Calculated properties

| Crystal | Symmetry | Case | Theory | Remark | Result | experiment |
|---|---|---|---|---|---|---|
| Ag₂BaRbTe₄ | Cmcm, #63 | non-spin-polarized | DFT (r2SCAN) | - | mass per unit volume 6.12 g/cm³; energy of cohesion 3.06 eV/atom; DOS at the Fermi level 0.247 per eV per atom | - |
| In₂ZnGeN₄ | Pc, #7 | (010) slab | DD-RSH-CAM, as a correction to r2SCAN | - | DD-RSH-CAM ionization potential 5.97 eV; electron affinity χ calculated with DD-RSH-CAM 4.15 eV | - |
| BaBi2O4 | C2/m | - | DD-RSH-CAM with spin-orbit coupling | - | computed band gap Eg 4.41 eV | - |
| Sn₂MnO₆ | P4₂/mnm, #136 | - | DFT (r2SCAN) | - | magnetization M 0.33 μB/atom | - |
| GaGeO3 | P-31m | - | G0W0 with spin-orbit coupling | - | computed band gap Eg 4.68 eV | - |
| Ag₂S | Cmcm, #63 | - | r2SCAN+rVV10 | - | Eb (hydrogenic donor) 26.4 meV; aB* of a hydrogen-like donor 16.0 Å; static dielectric constant for point-charge screening 16.6 | - |
| InLi₅Se₄ | P2₁/m, #11 | - | DFT (r2SCAN) | - | formation energy from the elements -1.24 eV/atom | - |
| In₈HgCu₇Te₁₆ | I4̄, #82 | - | HSEsol | - | computed band gap Eg 0.00 eV | - |
| KGdC₂O₆ | P3m1, #156 | (112̄0) slab | DFT (r2SCAN) | perhaps lowered by a distortion | γ_surf 0.67 J m-2 | - |
| Al₃Ag₂Y | P6/mmm, #191 | - | DFT (r2SCAN) | - | formation energy from the elements -0.36 eV/atom | - |
| Au₃PbO₆ | R3̄, #148 | - | DFT (r2SCAN) | - | volume per atom 16.6 Å^3/atom | - |
| VAgCs₂S₄ | Fddd, #70 | - | r2SCAN+rVV10 | - | volume per atom 30.3 Å^3/atom | volume 30.87 Å³/atom (diffraction) |
| NbNi₈Pb₇I₈O₄₈ | P1, #1 | - | hybrid DFT (HSE06) | - | volume per atom 13.3 Å^3/atom | - |
| ordered Ga₀.₂₅Al₀.₇₅N | Pm, #6 | point defect Mg_Ga | the study of a defect in DD-RSH-CAM (with r2SCAN's lattice and size correction) | - | acceptor charge transition level (CTL) of the defect above EV in DD-RSH-CAM 1.29 eV; DD-RSH-CAM depth of the defect's deepest level from the nearer band edge 1.29 eV | - |
| Ir₃Co | I4/mmm, #139 | dilute Sc impurity | DFT (r2SCAN) | - | solution energy of Sc relative to its pure element -2.02 eV; Sc dissolution enthalpy under solute-saturated conditions 1.10 eV; ΔV_rel(Sc) 6.3 Å³ | - |
| hexagonal ZnS | - | point defect Nᵢ | r2SCAN, against HSE06's band edges | - | acceptor level above the VBM 1.89 eV; deepest defect level measured from the nearest band edge 1.55 eV | - |
| Ti₃₆F | P3̄m1, #164 | non-spin-polarized | DFT (r2SCAN) | - | volume per atom 17.0 Å^3/atom | - |
| Sn₃NiLi₂O₈ | R3̄m, #166 | - | DFT (r2SCAN) | - | formation energy from the elements -1.84 eV/atom | - |
| Ta₄Ag₂O₁₁ | R3̄c, #167 | - | hybrid DFT (HSE06) | - | ε∞ 4.99; lowest optical phonon frequency at Γ 44 1/cm; maximum phonon frequency ω_max at Γ (with NAC) 896 1/cm | - |
| Sr3OTe2 | Pnma | - | DFT (r2SCAN) | - | bulk modulus K 37 GPa | - |
| antiperovskite BiCa₃N | Pm3̄m, #221 | (111) slab, against: InP | r2SCAN+rVV10 | - | semilocal ionisation potential IP = E_vac − EV 3.71 eV; semilocal EA 3.02 eV | - |
| Co₂U | Fd3̄m, #227 | - | DFT (PBEsol) | - | magnetization M 0.20 μB/atom | - |
| Bi₂Sr₂Te₅ | P3̄m1, #164 | - | rev-vdW-DF2 | - | mass per unit volume 6.34 g/cm³; ΔE vs. competing phases 32 meV per atom | - |
| Ru₁₉Th₅P₁₂ | P6̄2m, #189 | (101̄0) slab | RPBE | - | RPBE-calculated hydrogen adsorption energy ΔE_H* -0.913 eV | - |